The (10-10) surface of BaCaF2 in R-3m (7.5 Å film) was studied in PBEsol+D3 (remark: doubtful: it includes the strain energy of another functional's geometry), where its surface energy σ equals 0.57 J m-2.
A neutral Cu vacancy in NbPtCu4 in F-43m (24-atom cell) was studied in HSE06 (remark: doubtful: the average over energy may be far from the value at the Fermi level itself, and can even change the other way), where its density of states N(E) averaged over approximately EF ± 0.4 eV equals 0.331 states/eV per atom.
A (001) slab of monoclinic BiGdO4 in P2_1/c, no. 14 (3.9 Å slab) was studied in PBEsol, where its total magnetic moment per atom equals 1.17 μB per atom.
monoclinic Bi3O6Sc in P2_1/c, no. 14 was studied in LDA, where its CBM effective mass equals 0.52 m_e.
Pb substituting for In (site 2 of 2) in Mg5In4Ga in P4/mmm (1 in 16) was studied in r²SCAN, where its unit cell dimension a equals 3.215 Å, its c-axis lattice parameter equals 21.32 Å, its mean distance between the dopant and its 12 nearest neighbours equals 3.210 Å and its relative change in mean atomic volume equals 0.718 %.
Within PBEsol, a (110) slab of cubic FeIrTi2 in Fm-3m, no. 225 (4.3 Å slab) is found to have a total magnetic moment per atom of 0.00 μB per atom.
In the lab, UAsTe (I4/mmm) shows a saturation moment per atom of 0.43 μB (magnetization). Within PBEsol, UAsTe in P4/nmm is found to have a total magnetic moment per atom of 0.75 μB per atom.
Within PBEsol, Ga5PAs3Sb in R3m (remark: without LO-TO splitting) is found to have a top zone-centre optical mode of 345 1/cm.
Within LDA, a (001) slab of orthorhombic C2Hf4N3Ti in Immm, no. 71 (7.9 Å slab) is found to have a density of states N(E) averaged over approximately EF ± 0.2 eV of 0.397 states/eV per atom.
monoclinic Ba6S5 in C2/m, no. 12 was studied in SOGGA11, where its V/N equals 36.4 Å3/atom.
trigonal In4N3P in P3m1, no. 156 was studied in r²SCAN, where its unit cell dimension a equals 3.678 Å and its c-axis lattice parameter equals 12.16 Å.
monoclinic Ag3Au in C2/m, no. 12 was studied in r²SCAN+D3(BJ), where its heat of formation equals -0.05 eV atom⁻¹.
Al at the B position (AlB) (site 3 of 4) in trigonal As3B4Ga2Sb3 in P3m1, no. 156 (1 out of 12) was studied in HSE06 (remark: doubtful: it includes the strain energy of another functional's geometry), where its substitution energy equals 0.07 eV.
A (110) slab of orthorhombic AlAs3In2 in Cmc2_1, no. 36 (12.4 Å slab) was studied in HSE06, where its valence band maximum below the vacuum level equals 5.55 eV.
Li at the Zn position (LiZn) in tetragonal Ir3W2Zn in P4/mmm, no. 123 (1 out of 4) was studied in r²SCAN+SOC, where its density of states N(E) averaged over approximately EF ± 0.4 eV equals 0.518 states/eV per atom.
Within OFR2, La at the Sc position (LaSc) (next to 8 Al) in orthorhombic AgAl3Sc4 in Pmmm, no. 47 (1 out of 16) (remark: doubtful: it includes the strain energy of another functional's geometry) is found to have a substitution energy of 0.76 eV.
monoclinic CdS3Zn2 in Cm, no. 8 was studied in DD-RSH-CAM, where its calculated largest energy gap near the Fermi level equals 3.444 eV and its calculated highest occupied to lowest unoccupied eigenvalue gap equals 3.444 eV.
Within PBEsol, Pb4SnS3Se2 in Imm2 is found to have a lowest optical phonon frequency at Γ (imaginary shown as negative) of -81.50 1/cm.
A (010) slab of orthorhombic CdMg2S3 in Fdd2, no. 43 (6.0 Å slab) was studied in PBEsol, where its calculated min. direct gap equals 2.681 eV.
A (100) slab of tetragonal As2CuLu in P4/nmm, no. 129 (9.5 Å slab) was studied in mBEEF (remark: doubtful: it includes the strain energy of another functional's geometry), where its surface energy σ equals 1.15 J m-2.
A (100) slab of orthorhombic Ga2MoTi3 in Cmmm, no. 65 (8.5 Å slab) was studied in SG4, where its density of states N(E) averaged over approximately EF ± 0.2 eV equals 1.059 states/eV per atom.
Within PBEsol, orthorhombic Ca2IrLa in Pnma, no. 62 is found to have a unit cell dimension a of 7.533 Å, a b-axis length of 9.570 Å, a c-axis lattice parameter of 6.501 Å, a mass density of 5.829 g/cm3, a mean distance to the closest neighbouring atom of 2.829 Å and a smallest interatomic separation of 2.667 Å.
A neutral N vacancy (VN) (next to 2 Hf and 4 Zr) in trigonal ordered Hf0.5Zr1.5N in P-3m1, no. 164 (36-atom cell, chemical potentials of the pure elements) was studied in HSE06 (remark: doubtful: it includes the strain energy of another functional's geometry), where its defect formation energy equals 3.94 eV.
Within r²SCAN, a (100) slab of tetragonal IrNiTaZn in I-4m2, no. 119 (7.8 Å slab) is found to have a density of states N(E) averaged over approximately EF ± 0.2 eV of 0.657 states/eV per atom.
Within r²SCAN, a (10-10) slab of δ-Al3Pd2 (7.3 Å slab) is found to have a mean distance to the closest neighbouring atom of 2.485 Å, a film thickness (nucleus to nucleus) of 5.881 Å and a smallest interatomic separation of 2.438 Å.
monoclinic ordered Al0.25Ga0.75As0.25Sb0.75 in Cm, no. 8 was studied in PET-MAD-S 1.6 (machine-learned potential), where its V/N equals 27.6 Å3/atom.
Within EAM (force field), tetragonal Fe3Ti2Zr in P4/mmm, no. 123 is found to have a G_VRH of 54.37 GPa, a polycrystalline Young's modulus (Hill) of 144.4 GPa, an elastic tensor component C11 of 180.1 GPa, an elastic tensor component C12 of 123.3 GPa, an elastic tensor component C13 of 122.5 GPa and an elastic tensor component C33 of 163.5 GPa.
A neutral Ru vacancy (VRu) (8-fold site) in tetragonal Al5Ni2RhRu2 in P4mm, no. 99 (40-atom cell, chemical potentials of the pure elements) was studied in r²SCAN, where its defect formation energy equals 1.51 eV.
Within PET-OMAD-S (machine-learned potential), tetragonal BeNa2Se4Sn in I-42m, no. 121 is found to have an elastic tensor component C11 of 43.50 GPa, an elastic tensor component C12 of 40.40 GPa, an elastic tensor component C13 of 25.15 GPa, an elastic tensor component C33 of 70.07 GPa, an elastic tensor component C44 of -2.46 GPa and an ω_max(Γ) of the simulation cell of 509.9 1/cm.
The neutral N interstitial (N_i) in cubic InNb15 in Pm-3m, no. 221 (supercell size: 32 atoms, chemical potential limit: Nb-rich) was studied in r²SCAN+D3(BJ)-ATM, where its defect formation energy equals -2.36 eV.
CuMnGaSeS2 in P1 was studied in N12 (remark: not the ground state), where its largest local spin magnetic moment μ_spin equals 4.101 μB.
Within WC, a neutral Zn interstitial in Ba2AgZn3 in Fmmm (24-atom cell) is found to have a density of states N(E) averaged over approximately EF ± 0.4 eV of 0.679 states/eV per atom.